DFT results

HSE06+D3 run on Bi3SbTe6 (R-3m) finished: theoretical direct band gap = 0.46 eV, ρ = 7.92 g/cm3, E_hull (compound itself excluded from the hull) = 2 meV atom⁻¹
r2SCAN+rVV10 run on wurtsalt N₂ZnZr finished: theoretical direct band gap = 3.09 eV
HSE06 hybrid DFT run on MgO₅Zn₄ (C2/m, No. 12) finished: theoretical direct band gap = 3.59 eV, ρ = 6.28 g/cm3, E_hull (compound itself excluded from the hull) = 104 meV atom⁻¹; vs lab value: Zn0.8Mg0.2O (alloy, Fm-3m): smallest direct gap 4.73 eV (film, abstract says band gap)
HSE06+D3 run on Ag2SiTeS2 (Cmc21) finished: theoretical direct band gap = 2.34 eV, ρ = 5.17 g/cm3, E_hull (compound itself excluded from the hull) = 130 meV atom⁻¹
HSE06 hybrid DFT run on stannite Cu2ZnSiTe4 (I-42m) finished: theoretical direct band gap = 1.17 eV, theoretical band gap with SOC = 0.89 eV, ρ = 5.64 g/cm3, E_hull (compound itself excluded from the hull) = -7 meV atom⁻¹; vs lab value: band gap 1.47 eV (stannite, 300 K, direct), band gap 1.47 eV (tetragonal), density 5.77 g/cm³ (stannite, 300 K, X-ray)
HSE06 hybrid DFT run on Ag₂HgS₂SnTe₂ (C2, No. 5) finished: theoretical direct band gap = 0.65 eV
HSE06 hybrid DFT run on SeTe₂Zn₃ (Imm2, No. 44) finished: theoretical direct band gap = 2.12 eV
HSE06 hybrid DFT run on CrF₇MgNa₂ weberite finished: theoretical direct band gap = 5.96 eV
r2SCAN+U run on F₆NiPb (R-3, No. 148) finished: theoretical direct band gap = 2.29 eV
HSE06+D3 run on S₃Sb₄Te₃ (R3m, No. 160) finished: theoretical direct band gap = 0.38 eV, ρ = 6.08 g/cm3, E_hull (compound itself excluded from the hull) = 31 meV atom⁻¹
HSE06 hybrid DFT run on Mg2CdZnSe4 (I-42m) finished: theoretical direct band gap = 2.68 eV
HSE06 hybrid DFT run on In₂Mg₃S₆ (R3, No. 146) finished: theoretical direct band gap = 2.69 eV
HSE06 hybrid DFT run on Sr3AlN3 (P63/m) finished: theoretical direct band gap = 1.45 eV, ρ = 4.12 g/cm3, E_hull (compound itself excluded from the hull) = 63 meV atom⁻¹
HSE06 hybrid DFT run on BaCdF₄ (I4₁/amd, No. 141) finished: theoretical direct band gap = 6.48 eV
HSE06 hybrid DFT run on zincblende cadmium sulphide finished: theoretical direct band gap = 2.14 eV; vs lab value: band gap 2.4 eV (sphalerite)
HSE06 hybrid DFT run on HfMoO₄ (Cmmm, No. 65) finished: theoretical direct band gap = 1.15 eV